Within GGA-PBEsol, CaClPSr in P4/mmm is found to have a min. optical phonon freq. at Γ (imag. as negative) of 91.03 cm-1.
Within HSE, the (110) surface of sphalerite (SZn) (9.5 Å slab) is found to have a valence band maximum below the vacuum level of 6.73 eV. Experimentally, the (110) surface of SZn (F-43m) has an ionisation energy of 7.5 eV ((110) face, photoemission).
Ru2Si(001) surface in Pnma (7.4 Å slab) was studied in GGA-PBEsol, where its surface energy σ equals 2.70 J m-2.
Within GGA-PBEsol, Al4As2PSb in I-4 is found to have a volume of 23.7 Å³ per atom.
Within MACE-MPA-0 (machine-learned potential), a neutral H interstitial in Ge7Si5 in P1 (24-atom cell, Si-rich) is found to have an energy of formation of 0.95 eV.
Within r²SCAN+D3(BJ)-ATM, a sheet of MoSeTe (remark: doubtful) is found to have an electron affinity of 4.93 eV.
V_Ti^{0} (site 1 of 3) in HfN3Ti2 in P2/m (supercell size: 24 atoms, reference: pure elements) was studied in SevenNet-l3i5 (machine-learned potential), where its energy of formation equals 2.78 eV.
Within r²SCAN, Ge2NiTi(100) surface in Pmn21 (3.9 Å slab) is found to have an electronic DOS in a window of about ±0.2 eV centered on the Fermi energy of 0.466 states/eV per atom.
Within LDA, BiLi2S4Sc in C2/m (remark: doubtful) is found to have a conduction-band effective mass of 0.89 m_0.
Within optB88-vdW, 1T-Se2Sn in P-3m1 is found to have a computed band gap of 0.18 eV. In experiments on Se2Sn (P-3m1), the band gap is 0.97 eV (trigonal, indirect).
CaPt4Sc in F-43m was studied in r²SCAN+rVV10, where its electronic DOS in a window of about ±0.4 eV centered on the Fermi energy equals 0.643 states/eV per atom.
GaInN2 in P3m1 was studied in GGA-PBEsol, where its computed largest gap near E_F equals 0.235 eV and its computed E_gap (HOMO-LUMO) equals 0.235 eV. In experiments on In0.5Ga0.5N (alloy, wurtzite, P63mc), the band gap is 1.75 eV (film, 295 K, optical absorption).
Within LDA, CNTiW(11-20) surface in P3m1 (7.2 Å slab) is found to have an electronic DOS in a window of about ±0.2 eV centered on the Fermi energy of 0.562 states/eV per atom.
S2W in P63/mmc was studied in GLLB-SC, where its computed band gap equals 1.36 eV. Measurements on it find a band gap of 1.35 eV (2H, bulk).
WMoS2Te2 in Cm was studied in PBE+D3(BJ), where its orientationally averaged effective hole mass (harmonic average) equals 0.868 m_0, its shear modulus (VRH average) equals 42.22 GPa, its VRH Young's modulus equals 103.1 GPa and its Voigt-Reuss-Hill Poisson ratio ν_VRH equals 0.221.
Within MACE-MPA-0 (machine-learned potential), AlCu2GaO4 in P-3m1 is found to have a volume of 10.9 Å³ per atom.
Within MACE-MPA-0+D3(BJ) (machine-learned potential), Mg3O8Si2Zn in P-3m1 is found to have a shear modulus (VRH average) of 47.21 GPa, a VRH Young's modulus of 125.0 GPa, a C11 of 153.1 GPa, a C12 of 97.73 GPa, a C13 of 65.14 GPa and a C33 of 341.2 GPa.
PtTe2 in P-3m1 was studied in PBE+D3(BJ), where its unit-cell edge length a equals 4.050 Å, its length of lattice vector c equals 5.099 Å, its ρ equals 10.32 g/cm^3, its nearest-neighbor distance averaged over all atoms equals 2.705 Å and its average bond length from Te to its 3 closest atoms equals 2.705 Å. Experimentally, it has a = 4.02, c = 5.21 Å (CdI2 type (C6)) and a density of 10.16 g/cm³ (moncheite).
NbSi6W2 in C2/m was studied in PET-OMAD-S (machine-learned potential), where its min. optical phonon freq. at Γ (imag. as negative) equals 152.7 cm-1.
AlIn2P3(10-10) surface in P-3m1 (9.9 Å slab) was studied in PET-OMAD-S (machine-learned potential), where its surface energy σ equals 0.75 J m-2.
AlO3Y(100) surface in Pnma (8.0 Å slab) was studied in revPBE, where its valence band maximum below the vacuum level equals 6.12 eV.
Ga_Pt in PdPtSi2 in Pmc21 (substitution level 1/8) was studied in SevenNet-0 (machine-learned potential), where its ΔE_sub equals 1.43 eV.
Within r²SCAN, Vac_Ti^{0} (site 1 of 2) in HfO8Ti2V in Pm (24-atom host supercell) is found to have an average nearest-neighbor outward relaxation at the defect site of 0.192 Å and a largest displacement magnitude among host-lattice atoms of 0.431 Å.
O4TaW(010) surface in Cmmm (10.7 Å slab) was studied in GGA-PBE, where its nearest-neighbor distance averaged over all atoms equals 1.982 Å, its vertical distance between the film's topmost and bottommost nuclei equals 10.02 Å and its shortest interatomic contact equals 1.890 Å.